| formula | symmetry | system | functional | result | observed |
|---|---|---|---|---|---|
| CuInS2 | P1 | - | PBE0 | E$_f$ -0.63 eV per atom | CuInS2 (I-42d): formation enthalpy = -0.574 eV per atom (give or take 0.034, from 902 to 1,110 K, by Knudsen-cell mass spectrometry) |
| HfTa$_3$ | #225 | (110) face | r2SCAN+rVV10 | specific surface energy 2.55 J/m² | - |
| Ag$_2$SnF$_6$ | #162 | - | r2SCAN+rVV10, without spin-orbit coupling, over all directions | average electron effective mass 0.48 m_e | - |
| Ag$_2$CuAsS$_4$ | #31 | - | r2SCAN meta-GGA | volume 20.9 Å³ per atom | - |
| IrGa$_{32}$As$_7$P$_{24}$ | #215 | (211) face | r2SCAN meta-GGA | specific surface energy 1.13 J/m² | - |
| BN | #216 | - | r2SCAN+rVV10 | net magnetization 0.00 μB/atom | - |
| Ni$_{13}$Pd$_5$In$_6$N$_4$ | #123 | - | r2SCAN meta-GGA | net magnetization 0.00 μB/atom | - |
| TlTaO3 | P4mm | - | r2SCAN+rVV10 | E$_f$ -2.44 eV per atom | - |
| 2H-SnS$_2$ | #164 | - | r2SCAN+D4 | volume 23.3 Å³ per atom | - |
| Cs$_3$La$_2$AuS$_4$ | #11 | - | r2SCANh | E$_f$ -1.82 eV per atom | - |
| InGe$_6$Se$_8$ | #148 | - | r2SCAN+rVV10 | E$_f$ -0.22 eV per atom | - |
| Y$_2$NbVO$_8$ | #82 | - | r2SCAN meta-GGA | E$_f$ -3.36 eV per atom | - |
| Bi12RuO20 | R3 | - | HSE06 hybrid DFT | computed bandgap energy 2.35 eV | - |
| NaNdGa$_4$Se$_8$ | #70 | - | r2SCAN+rVV10 | volume 25.1 Å³ per atom | volume = 25.09 Å³/atom (293 K, diffraction) |
| Pd$_2$Sc$_2$Se$_3$ | #166 | (0001) face | r2SCAN meta-GGA | specific surface energy 0.46 J/m² | - |
| Tl$_2$CS$_3$ | #15 | - | r2SCAN+rVV10 | net magnetization 0.00 μB/atom | - |
| KBa$_7$Bi$_3$Se$_3$ | #146 | - | r2SCAN+rVV10 | volume 38.6 Å³ per atom | - |
| Pt$_3$Sn$_4$Se$_4$ | #1 | - | r2SCAN+rVV10 | modulus of rigidity (G) 41 GPa; E 104 GPa | - |
| NbCoGe | #216 | - | r2SCAN meta-GGA | computed smallest direct band-gap energy E$_g$,dir 1.74 eV | - |
| W$_3$Ge | #139 | - | r2SCAN+rVV10 | volume 16.4 Å³ per atom | - |
| CsNb$_6$Sb$_6$ | #166 | - | r2SCAN+rVV10 | E$_f$ -0.36 eV per atom | - |
| Ba$_{12}$BiV$_7$O$_{32}$ | #8 | - | r2SCAN meta-GGA | theoretical density 5.37 g cm⁻³; signed distance to the hull of all other phases (positive above) 17 meV/atom; cohesive energy 5.88 eV per atom | - |
| Tb$_3$Al$_2$ | #136 | - | r2SCAN meta-GGA | modulus of rigidity (G) 38 GPa; E 95 GPa | - |
| ReTeS | #216 | - | r2SCAN+rVV10 | E$_f$ -0.45 eV per atom | - |